Calculated properties

PET-OMat-S (machine-learned potential) predicts that ordered Mg₀.₅Zn₀.₅Te₀.₂₅Se₀.₇₅ (space group R3m) has a formation enthalpy of -0.8 eV atom⁻¹. PBEsol predicts that Hf₂KLaO₆ (space group Fm3̄m) has a formation enthalpy of -3.3 eV atom⁻¹. PET-OMat-S (machine-learned potential) gives AlN₆Sc₂Y₃ (space group P2/m) a mean atomic volume of 13 Å^3/atom. LDA gives ordered PbI₀.₂₅Cl₁.₇₅ (space group Pm) a compression modulus of 34 GPa. r2SCAN predicts that Al₂GaSb₅Sc₂ (space group Imm2) (remark: doubtful: it includes the strain energy of another functional's geometry) has a formation enthalpy of -0.4 eV atom⁻¹. LDA predicts that In2GaAlN4 (space group P3m1) (remark: doubtful: it includes the strain energy of another functional's geometry) has a formation enthalpy of -0.6 eV atom⁻¹. r2SCAN gives YBCO (YBa2Cu3O7) (-0.5% biaxial strain in the (001) plane) a DOS near EF (about ±0.4 eV) of 0.238 states/eV per atom, an E_strain of 0.663 meV/atom and an average in-plane stress (tensile positive) of -1.643 GPa. CHGNet 0.3.0 (machine-learned potential) gives MgZnTe2 (space group P3m1) (+0.8% biaxial strain in the (0001) plane) an E_strain of 0.660 meV/atom and an average in-plane stress (tensile positive) of 0.407 GPa. PBEsol gives AlP (space group P6₃mc) (in the unit cell of AlAs) (remark: without LO-TO splitting) a top zone-centre optical mode of 378 cm^-1. rVV10 gives ordered SnS₀.₅Se₀.₅ (space group Amm2) a theoretical density of 5.394 g/cm³, a ⟨dNN⟩ of 2.693 Å, an a-axis lattice constant of 4.265 Å, a unit cell dimension b of 4.245 Å, a c of 11.85 Å and a mean distance d_avg of the 5 nearest atoms from the Sn site of 2.952 Å. LDA gives beta-Ti a DOS near EF (about ±0.2 eV) of 2.011 states/eV per atom, an average band velocity magnitude at EF of 3.256 10⁵ m/s and an E − E(P6/mmm) of 112.1 meV/atom. r2SCAN+rVV10 gives MoSSe (space group P6̄m2) a directionally averaged hole effective mass (harmonic mean) of 0.743 m0. SCAN gives PtCuAl2 (space group P3m1) a mean atomic volume of 14 Å^3/atom. PET-OMat-S (machine-learned potential) gives Hf₅N₆Zr (space group P2/m) a compression modulus of 250 GPa. PBE gives Al₅Ni (space group C2/m) a shortest center-to-vertex distance in the Al coordination polyhedron of 2.624 Å and a longest Al–neighbour distance in the first coordination sphere of 3.016 Å. PBE gives B2 IrAl (space group Pm-3m) an average band velocity magnitude at EF of 3.784 10⁵ m/s. PW91 gives CsCl-type AlFe a magnetic moment of 0.3 μB/atom. PBEsol gives NdSi₂Zn₂ (space group I4/mmm) a mean atomic volume of 17 Å^3/atom. PBE+D3(BJ) predicts that a sheet of SnSSe (+3% biaxial strain in its plane) has an E_strain of 17.34 meV/atom and an average in-plane stress σ2D (+ tensile, − compressive) of 2.175 N/m. PBE predicts that wurtzite ZnS (space group P63mc) has an elastic stiffness constant C33 of 133.3 GPa, an elastic stiffness constant C44 of 27.49 GPa, a Voigt-Reuss-Hill Poisson ratio ν_VRH of 0.297, a polycrystalline longitudinal elastic wave velocity vl of 5.292 km s⁻¹, a speed of sound (shear waves, polycrystal) of 2.846 km s⁻¹ and a Debye temperature derived from elastic moduli of 347.2 K. In experiments on it, the C33 is 138 GPa (single crystal, ultrasonic), the C44 is 28.6 GPa and the Poisson's ratio is 0.31 (single crystal). In experiments on ZnS (phase not stated), the longitudinal speed of sound is 5.51 km/s and the Debye temperature is 315 K (calorimetric, low-temperature limit). In experiments on ZnS (sphalerite, F-43m), the transverse speed of sound is 2.56 km/s. CHGNet 0.3.0 (machine-learned potential) gives BiLi₂NbO₆ (space group R3) (biaxial ε∥ = +1%, (0001) plane) an E_strain of 1.027 meV/atom and an average in-plane stress (tensile positive) of 1.055 GPa. PET-MAD-S 1.6 (machine-learned potential) gives Al₃As₈B₅ (space group Cm) (remark: without LO-TO splitting) a top zone-centre optical mode of 730 cm^-1. r2SCAN gives Li₂NbSe₂ (space group P4̄m2) an a-axis lattice constant of 4.171 Å, a c of 5.882 Å, a theoretical density of 4.296 g/cm³, a ⟨dNN⟩ of 2.549 Å, a shortest center-to-vertex distance in the Li coordination polyhedron of 2.564 Å and a longest Li–neighbour distance in the first coordination sphere of 2.564 Å. PBE predicts that C₄MoSi₃ (space group Cm) (remark: doubtful: the average over energy may be far from the value at the Fermi level itself, and can even change the other way) has a DOS near EF (about ±0.4 eV) of 0.233 states/eV per atom.